First-principles data

Task: estimate the DFT (PBEsol) result for Au1 Cl4 K1 (P21/c).
Answer: V/N 27.8 Å³/atom
In the lab, it shows a volume of 27.61 Å³/atom (diffraction).

Task: estimate the r2SCAN+D3(BJ) result for C$_{11}$H$_{24}$Cl$_6$Al$_2$Te$_2$ (P$\bar{1}$).
Answer: hole effective mass m$_h$* harmonically averaged over directions 7.556 m0

Q: What does DFT (r2SCAN) give for B$_6$NP$_4$As (P3m1) (at p = 5 GPa)?
A: The V/N is 10.8 Å³/atom.

Task: estimate the PET-MAD-S 1.6 (machine-learned potential) result for Sn$_4$PbS$_5$ (R$\bar{3}$m).
Answer: compression modulus 55 GPa

Q: What does DFT (r2SCAN) give for AlAg$_2$ (C2/c)?
A: The E$_f$ is -0.05 eV/atom.

Task: estimate the MACE-MPA-0 (machine-learned potential) result for SrLi$_2$Hg$_2$P$_2$ (R$\bar{3}$m).
Answer: wavenumber of the lowest-lying optical phonon at the Brillouin zone centre (negative if imaginary) 42.83 cm-1

Q: What does HLE17 give for dry ice (carbon dioxide) (at p = 4 GPa) (remark: doubtful)?
A: The hole effective mass m$_h$* harmonically averaged over directions is 4.450 m0.

Task: estimate the SevenNet-0+D3(BJ) (machine-learned potential) result for CdCa$_2$O$_3$ (P$\bar{3}$m1).
Answer: E$_f$ -2.48 eV/atom

Task: estimate the DFT (PBEsol) result for AlNi$_4$ (I4/m).
Answer: density of states within about 0.2 eV of the Fermi energy 1.377 states/eV per atom

Q: What does DFT (r2SCAN) give for BaNdMn2O6 (P4/mmm) (remark: doubtful: it includes the strain energy of another functional's geometry)?
A: The E$_f$ is -2.83 eV/atom.

Task: estimate the DFT-LDA result for cubic iron trifluoride (Pm$\bar{3}$m) (parallel (FM) spin order).
Answer: V/N 13.2 Å³/atom
As measured, FeF3 (R-3c) has a volume of 12.98 Å³/atom (diffraction).

Q: What does DFT (r2SCAN) give for La$_4$AsS$_7$ (P$\bar{4}$m2)?
A: The V/N is 23.0 Å³/atom.